Calculated properties

crystal & symmetry & system & measured & method & remark & result \\
\hline
K3Rb2AuO2Te & P-4m2 & - & - & HSE06 & - & cell volume per atom 32 A^3/atom \\
MnFe$_{11}$Co$_4$Pd$_2$Ni$_2$ & I4mm & - & - & r²SCAN & - & cell volume per atom 12 A^3/atom \\
NiAs-type NbS & P63/mmc & +3% uniaxial strain along [1-100] & - & r²SCAN & - & mean ε$_{trans}$ -0.936 % \\
Pt$_3$Se & Cmcm & under 8 GPa & - & r²SCAN & - & electronic density of states near the Fermi level (within about 0.2 eV) 0.629 states/eV per atom \\
AgTlGeF6 & F-43m & on the lattice of NaTlGeF6 & - & GGA-PBEsol & - & electron effective mass m* 0.83 m_e \\
BeZn$_4$Se$_4$Te & R3m & - & - & GGA-PBEsol & - & ΔE$_f$ -0.6 eV/atom \\
Ti$_3$Cu$_2$In$_3$ & P$\bar{6}$2m & - & - & HSE06 & - & magnetic moment 0.1 μB per atom \\
3R-tantalum disulfide & - & +1% [1$\bar{1}$00] uniaxial strain & - & vdW-DF-C09 & - & electronic density of states near the Fermi level (within about 0.2 eV) 0.792 states/eV per atom; average Fermi velocity 2.579 10⁵ m/s \\
MoPd$_7$ & I4/mmm & - & - & GGA-PBEsol & - & electronic density of states near the Fermi level (within about 0.2 eV) 0.928 states/eV per atom; G$_H$ 85.00 GPa; E$_{VRH}$ 225.7 GPa; elastic stiffness coefficient c$_{11}$ 297.1 GPa; elastic stiffness coefficient c$_{12}$ 177.8 GPa; elastic stiffness coefficient c$_{13}$ 180.6 GPa \\
Gd3O2F4 & I4/mmm & - & - & GGA-PBEsol & - & bulk modulus K 92 GPa \\
Li$_9$NTe$_3$ & Pm$\bar{3}$m & - & - & MACE-MPA-0+D3(BJ) (machine-learned potential) & - & G$_H$ 32.29 GPa; E$_{VRH}$ 76.88 GPa; elastic stiffness coefficient c$_{11}$ 75.25 GPa; elastic stiffness coefficient c$_{12}$ 24.45 GPa; elastic stiffness coefficient c$_{44}$ 37.92 GPa; isotropic Poisson ratio (VRH) 0.190 \\
Ag$_4$Al & R$\bar{3}$m & - & - & BEEF-vdW & - & electronic density of states near the Fermi level (within about 0.2 eV) 0.298 states/eV per atom \\
CrMnAs & P4/nmm & - & - & revTPSS & doubtful & magnetic moment 0.6 μB per atom \\
NiTaNb2W4 & C2/m & -1% biaxial strain in the (001) plane & - & vdW-DF3-opt2 & - & computed band gap 0.0 eV \\
AgCu & P4/mmm & -2% uniaxial strain along [100] & - & HSE06 & doubtful & average Fermi velocity 14.96 10⁵ m/s \\
germane & I$\bar{4}$3m & - & - & SCAN+rVV10 & doubtful & hole effective mass (harmonic mean over directions) 1.112 m_e \\
CaZn2Ga & R-3m & - & - & GGA-PBEsol & - & elastic stiffness coefficient c$_{33}$ 59.69 GPa; elastic stiffness coefficient c$_{44}$ 21.39 GPa; isotropic Poisson ratio (VRH) 0.291; aggregate compressional wave velocity V$_P$ 4.085 km/s; polycrystalline shear wave velocity 2.217 km/s; θ$_D$ from elastic constants 270.8 K \\
sodium chromium disulfide & P$\bar{3}$m1 & at the lattice parameters of NaRhS$_2$ & unstrained NaCrS2 (O3-type layered, rhombohedral, R-3m): ordered moment = 3 μB (for Cr, quoted experimental value) & LC-ωPBE & - & highest spin moment of any atom 3.007 μ_B \\
Cr$_5$Ir & P4/mmm & (001) plane strained biaxially by +3% & - & MACE-MPA-0 (machine-learned potential) & - & cell volume per atom 13 A^3/atom \\
Mg$_2$Ni$_8$ZnAu & P$\bar{4}$m2 & - & - & r²SCAN & - & ΔE$_f$ -0.1 eV/atom \\
CaSn$_2$S$_3$ & P$\bar{3}$m1 & - & - & r2SCANh+SOC & - & computed minimum direct band gap 0.996 eV; median optical transition energy E$_{med}$ 4.031 eV \\
C$_{10}$H$_7$N$_3$ & P$\bar{1}$ & +2.4% (010) biaxial strain, out-of-plane dimension fixed & - & PET-MAD-S 1.6+D3(BJ) (machine-learned potential) & - & E(ε) − E(0) 0.921 meV atom⁻¹; average in-plane stress (σ$_{xx}$ + σ$_{yy}$)/2 (tensile > 0) 0.542 GPa \\
SiSSe & P2$_1$/c & +2% [001] uniaxial strain & - & HSE06+D3 & - & cell volume per atom 26 A^3/atom \\
Cu4Ni2SiGeO10 & Cm & - & - & PET-OMat-S (machine-learned potential) & - & cell volume per atom 12 A^3/atom \\